DFT results

Ga2In4Sb3As3 (P-4m2) (1 + 1 superlattice) was studied in PET-OMat-S (machine-learned potential), where its Debye temperature from elastic wave velocities equals 219.3 K.
InTlCu2Se2S2 (P-4) (2 + 2 superlattice) was studied in GGA-PBE, where its mass density equals 5.733 g/cm3, its average distance from each atom to its closest neighbor equals 2.425 angstrom, its cell parameter a equals 5.766 angstrom, its cell length c equals 11.64 angstrom, its mean bond length at the Se site for 4-fold coordination equals 2.571 angstrom and its mean bond length at the S site for 4-fold coordination equals 2.458 angstrom.
CoMnAs2P2 (P2/m) (1 + 1 superlattice) was studied in LDA (VWN), where its near-Fermi-level density of states (DOS, window half-width ≈ 0.4 eV) equals 0.467 states/eV per atom, its degree of spin polarisation around EF equals -30.65 % and its max. atomic spin moment ms equals 0.509 Bohr magnetons.
Within rev-vdW-DF2, a sheet of GaSb is found to have an E_vac − EF of 4.5 eV.
A sheet of Sb2SeTe2 (two layers, parallel, Te over Sb) was studied in HSE06@PBE (remark: doubtful), where its ionisation energy equals 5.4 eV.
Cd2ZnHgS2Se2 (R3m) (2 + 2 superlattice) was studied in Stillinger-Weber (force field), where its volume per atom equals 25 Å³ per atom.
Within GLLB-SC, Sn2Ge2SSe3 (Pm) (4 + 4 superlattice) is found to have a direction-averaged hole mass mh (harmonic mean) of 0.257 m₀.
Within r2SCAN+rVV10, wurtzite AlSb is found to have a computed electronic band gap of 1.4 eV. In experiments on AlSb (F-43m), the band gap is 1.6 eV.
ZnBiHf (P4/mmm) (1 + 1 superlattice) was studied in PET-OMat-S (machine-learned potential) (remark: doubtful: it relaxed to a cell whose proportions differ from the given one's by over 8%), where its volume per atom equals 24 Å³ per atom.
HfTiSi2O8 (Cmmm) (1 + 1 superlattice) was studied in GGA-PBE, where its direction-averaged hole mass mh (harmonic mean) equals 1.866 m₀.
Within GGA-PBEsol, Pb2NbTaS4 (P-3m1) (2 + 2 superlattice) is found to have a mass density of 7.981 g/cm3, an average distance from each atom to its closest neighbor of 2.565 angstrom, a cell parameter a of 3.328 angstrom, a cell length c of 35.41 angstrom, a mean bond length at the Ta site for 6-fold coordination of 2.461 angstrom and a mean bond length at the Nb site for 6-fold coordination of 2.462 angstrom.
Pb2Sn2Se2TeS (P4/mmm) (1 + 1 superlattice) was studied in GGA-PBE, where its heat of formation equals -0.4 eV/atom.
AlInGa2SbAs3 (R3m) (1 + 1 superlattice) was studied in SevenNet-0+D3(BJ) (machine-learned potential), where its heat of formation equals -0.2 eV/atom.
Within optB88-vdW, Sb2SSeI2 (Pmn21) (remark: doubtful) is found to have a direction-averaged hole mass mh (harmonic mean) of 1.072 m₀.
Within LDA, a freestanding sheet of GeSb2Te4 (two layers, turned 180°, Te over Sb) (remark: doubtful) is found to have an E_vac − EF of 4.2 eV.
A freestanding sheet of GaInSeTe (two layers, turned 180°, Te over Se) was studied in optB88-vdW, where its computed minimum vertical band gap equals 1.128 eV.
A sheet of BiSbTe3 (two layers, turned 180°, Te over Te) was studied in LDA, where its E_vac − E_CBM equals 4.6 eV.
Al2YSi2 (P-3m1) was studied in GGA-PBEsol, where its mass density equals 3.368 g/cm3, its average distance from each atom to its closest neighbor equals 2.581 angstrom, its cell parameter a equals 4.177 angstrom, its cell length c equals 6.495 angstrom and its mean bond length at the Si site for 4-fold coordination equals 2.500 angstrom. Measurements on it find a = 4.195, c = 6.581 Å (powder, X-ray diffraction).
WMoO6 (P4mm) (1 + 1 superlattice) was studied in GGA-PBEsol, where its heat of formation equals -2.1 eV/atom.
Within LDA, Ga2In2Sb3As (Cm) (1 + 1 superlattice) is found to have a volume per atom of 29 Å³ per atom.
Fe2Pt3PdNi2 (Pmm2) was studied in GGA-PBE, where its volume per atom equals 14 Å³ per atom.
Cd4K3CsSb4 (P2/m) was studied in GGA-PBE, where its heat of formation equals -0.4 eV/atom.
Within LDA, Ta6BSi2 (P-62m) is found to have a near-Fermi-level density of states (DOS, window half-width ≈ 0.4 eV) of 0.848 states/eV per atom.
Within r²SCAN, a sheet of InTe (two layers, turned 180°, Te over In) is found to have a computed electronic band gap of 1.3 eV.
W4S4Se3Te (Pm) was studied in GFN1-xTB (tight binding) (remark: doubtful: it relaxed to a cell whose proportions differ from the given one's by over 8%), where its computed electronic band gap equals 0.9 eV.
A freestanding sheet of BiSbSe3 (two layers, parallel, Se over Sb) was studied in HSE06+D3(BJ) (remark: doubtful), where its ionisation energy equals 5.6 eV.
Within PBE+D3(BJ), a freestanding sheet of BiSbSeTe2 is found to have a computed minimum vertical band gap of 1.067 eV.
Within PET-OMat-S (machine-learned potential), ZrNbCN (Pmmm) (3 + 3 superlattice) is found to have an incompressibility of 252 GPa.
AgCuTa2S4 (P3m1) (1 + 1 superlattice) was studied in r²SCAN, where its near-Fermi-level density of states (DOS, window half-width ≈ 0.4 eV) equals 0.101 states/eV per atom.
Within rSCAN, Pd2PtMnFe4 (Pmmm) (1 + 1 superlattice) is found to have a net magnetization of 2.1 μB/atom.
Within MACE-MPA-0 (machine-learned potential), Ni3CuFeY (P-6m2) is found to have an incompressibility of 144 GPa.
InScB2N4 (P3m1) (1 + 1 superlattice) was studied in GGA-PBEsol, where its direction-averaged hole mass mh (harmonic mean) equals 0.825 m₀.